A neutral mercury antisite on the sulfur site (Hg_S) (site 1 of 4) in monoclinic Hg2Zn5S4Se3 [Cm] (42-atom supercell) was studied in r²SCAN, where its average displacement of first-nearest-neighbor atoms away from the defect site equals 0.236 Å and its maximum atomic displacement in the host lattice equals 0.310 Å.

A (110) film of Ti2MoMn3 (about 8 Å thick, with Re for the outermost Mn) was studied in GGA-PBEsol, where its electronic density of states near the Fermi level (within about 0.2 eV) equals 0.915 states/eV per atom.

Within r²SCAN, the (110) surface plane of tetragonal PtAg3Zn4 [P4/mmm] (10.2 Å thick layer) is found to have a ⟨dNN⟩ of 2.649 Å, an extent of the slab's atomic coordinates along the surface normal of 8.668 Å and a smallest interatomic separation of 2.545 Å.

Within GGA-PBEsol, the (10-10) surface plane of trigonal Mg3Y2Au4 [P-3m1] (12.3 Å thick layer) (remark: doubtful: the cell's symmetry or starting geometry may have kept it from a lower structure) is found to have an electronic density of states near the Fermi level (within about 0.2 eV) of 0.578 states/eV per atom.

The (110) surface of RuFe2Al3 [P4/mmm] (4.1 Å film) was studied in GGA-PBEsol, where its magnetization M equals 0.71 Bohr magnetons per atom.

Within PET-OMat-S (machine-learned potential), tetragonal Rh3Ni4 [I4/mmm] is found to have a volume per atom of 12.3 A^3/atom.

Within optB88-vdW, cobalt on the tin site (Co_Sn) in cubic Ta3Sn [Pm-3n] (x_Co = 25%) is found to have an electronic density of states near the Fermi level (within about 0.4 eV) of 1.215 states/eV per atom.

Within GGA-PBEsol, the (001) surface plane of monoclinic GeSi5 [P2/c] (4.1 Å layer with hydrogen surface passivation) is found to have an electron affinity (EA) of 3.06 eV.

Within r2SCAN+D3(BJ)-ATM, a neutral Ca-on-La antisite in BaCa2LaAg4 [R-3m] (32-atom cell) is found to have an electronic density of states near the Fermi level (within about 0.4 eV) of 0.671 states/eV per atom.

Copper on the ruthenium site (Cu_Ru) (site 2 of 2) in six-layer hexagonal BaRuO3 (1/6 substitution) was studied in HSE (remark: doubtful: the cells may be in different spin or electronic states, so their differences needn't come from the stated change), where its substitution energy E_sub equals -1.62 eV.

Within PET-MAD-S 1.6 (machine-learned potential), hexagonal SrPdTe [P-6m2] is found to have a GH of 29.04 GPa, an E_Hill of 74.92 GPa, an elastic stiffness constant C11 of 127.3 GPa, an elastic stiffness constant C12 of 66.32 GPa, an elastic stiffness constant C13 of 28.51 GPa and an elastic stiffness constant C33 of 72.46 GPa.

tetragonal LiAlSe2 [I-42d] was studied in HSE, where its calculated lowest direct bandgap equals 3.968 eV. In the lab, LiAlSe2 (Pna21) shows a band gap of 3.6 eV (powder, optical band gap).

The (10-10) surface plane of hexagonal Hf6GaSb2 [P-62m] (6.5 Å thick layer) was studied in r²SCAN, where its electronic density of states near the Fermi level (within about 0.2 eV) equals 1.042 states/eV per atom.

Within ωB97X, CaPbMoO5 [Imm2] is found to have an energy at which optical absorption first reaches 10 per micrometre of 8.347 eV, a reflectance at 589 nm of 7.528 %, a refractive index at 589 nm of 1.756, a 589 nm extinction coefficient of 0.000, a refractive index at 193 nm of 1.952 and a 193 nm extinction coefficient of 0.000.

Ti2ZnO [P21/m] was studied in r²SCAN, where its a-axis length equals 2.910 Å, its b-axis length equals 4.083 Å and its cell length c equals 8.524 Å.

orthorhombic V2TiO5 [Cmcm] was studied in HISS, where its calculated band gap equals 3.04 eV.

Within GGA-PBEsol, orthorhombic Mg5Pt6In [Immm] is found to have a volume per atom of 15.7 A^3/atom.

Within PBE0, the neutral barium vacancy (V_Ba) in monoclinic Ba2CoSi2O7 (24-atom supercell) is found to have a calculated largest Eg near the Fermi energy of 3.617 eV, a calculated gap between the highest occupied and lowest unoccupied levels of 3.617 eV, a total spin moment per cell of 8 Bohr magnetons and a largest on-site spin moment of 3.082 Bohr magnetons.

Within WC, a neutral Cu vacancy in CsCuSe4 [P212121] (48-atom cell, from the pure elements) (remark: doubtful: it includes the strain energy of another functional's geometry) is found to have a defect formation enthalpy ΔHf of 0.89 eV.

Titanium on the vanadium site (Ti_V) in tetragonal Mg2VNi9 [P4/mmm] (1/4 substitution) was studied in GGA-PBEsol, where its substitution energy E_sub equals -0.73 eV.

hexagonal YPtSn [P-62m] was studied in GGA-PBEsol, where its elastic stiffness constant C33 equals 162.4 GPa, its elastic stiffness constant C44 equals 69.14 GPa, its polycrystalline Poisson's ratio ν (Hill average) equals 0.289, its aggregate compressional wave velocity VP equals 4.365 km/s, its vt (polycrystal) equals 2.377 km/s and its elastic-constant Debye temperature TD equals 285.6 K.

Within r²SCAN, tellurium on the sulfur site (Te_S) (site 1 of 3) in monoclinic Pb2SSe [Pm] (1/12 substitution) (remark: doubtful: the cells may differ in a second way, such as a distortion that only some of them made, so their differences needn't come from the stated change) is found to have an a-axis length of 6.151 Å, a b-axis length of 6.115 Å and a ΔV/V (per-atom volumes) of 1.708 %.

monoclinic Sb2AsTe2 [C2/m] was studied in HSE06+D3(BJ) (remark: doubtful: it includes the strain energy of another functional's geometry), where its formation energy per atom equals -0.03 eV/atom.

Within MS1, the (100) surface plane of tetragonal Cd2SnSiP4 [I-4] (14.4 Å thick layer) is found to have a calculated lowest direct bandgap of 1.289 eV.

Within GGA-PBEsol, rhombohedral CrNbCN [R3m] is found to have an electronic density of states near the Fermi level (within about 0.2 eV) of 0.477 states/eV per atom, an average vF of 3.082 10⁵ m/s, a spin polarization near EF of 22.67 %, a GH of 147.9 GPa, an E_Hill of 376.4 GPa and an elastic stiffness constant C11 of 532.8 GPa.

rhombohedral YScCSe [R3m] was studied in PET-OMat-S (machine-learned potential), where its GH equals 67.11 GPa, its E_Hill equals 164.6 GPa, its elastic stiffness constant C11 equals 193.1 GPa, its elastic stiffness constant C12 equals 48.07 GPa, its elastic stiffness constant C13 equals 49.64 GPa and its elastic stiffness constant C33 equals 221.5 GPa.

Within HSE, nitrogen on the oxygen site (N_O) (site 1 of 2) in rhombohedral AcCd2BiO6 [R3] (1/18 substitution) is found to have a calculated gap between the highest occupied and lowest unoccupied levels of 1.785 eV, a total spin moment per cell of 1 Bohr magnetons and a largest on-site spin moment of 0.797 Bohr magnetons.

Within PET-OMat-S (machine-learned potential), orthorhombic Ti2WCo3Al3 [Amm2] is found to have a volume per atom of 14.0 A^3/atom.

The neutral silicon vacancy (V_Si) in tetragonal Zr2MoSi2 [P4/mbm] (30-atom simulation cell, with respect to the elemental phases) was studied in GGA-PBEsol, where its defect formation enthalpy ΔHf equals 3.67 eV.

Within r²SCAN, the (110) surface plane of tetragonal CoNi2Zn [P4/mmm] (5.3 Å thick layer) is found to have a ⟨dNN⟩ of 2.436 Å, an extent of the slab's atomic coordinates along the surface normal of 3.924 Å and a smallest interatomic separation of 2.408 Å.

Within r²SCAN, a (110) film of Mg3Zn2In (about 9 Å thick (on the ordered crystal's own axes)) is found to have a calculated band gap of 0.00 eV.

monoclinic Y5S6 [C2/m] was studied in GGA-PBEsol, where its electronic density of states near the Fermi level (within about 0.4 eV) equals 0.345 states/eV per atom.